{"compound": "B₆TaTi₂", "space_group": "R3̄m, #166", "method": "GGA-PBE", "E_form [eV per atom]": -0.96}
{"compound": "L12 AgPt₃", "method": "r²SCAN", "E_form [eV per atom]": 0.01}
{"compound": "CaPd2As2", "space_group": "I4/mmm", "method": "revTPSS", "remark": "doubtful: it includes the strain energy of another functional's geometry", "E_form [eV per atom]": -0.73}
{"compound": "Al₂As₂InSb", "space_group": "I4̄m2, #119", "method": "GGA-PBE", "E_form [eV per atom]": -0.28}
{"compound": "C₃TaTiW", "space_group": "I4mm, #107", "method": "r²SCAN", "E_form [eV per atom]": -0.59}
{"compound": "Ni2Si", "space_group": "I4/mmm", "method": "GGA-PBEsol", "E_form [eV per atom]": -0.44, "experiment": "Ni2Si (Pnma): formation enthalpy = -141 kJ/mol (thermochemical value of Oelsen and Samson-Himmelstjerna)"}
{"compound": "antifluorite dimagnesium stannide", "method": "MACE-MPA-0 (machine-learned potential)", "E_form [eV per atom]": -0.19, "experiment": "formation enthalpy = -18.3 kcal/mol (298 K)"}
{"compound": "Al₄AsSb₃", "space_group": "P4̄3m, #215", "method": "GGA-PBEsol", "E_form [eV per atom]": -0.17}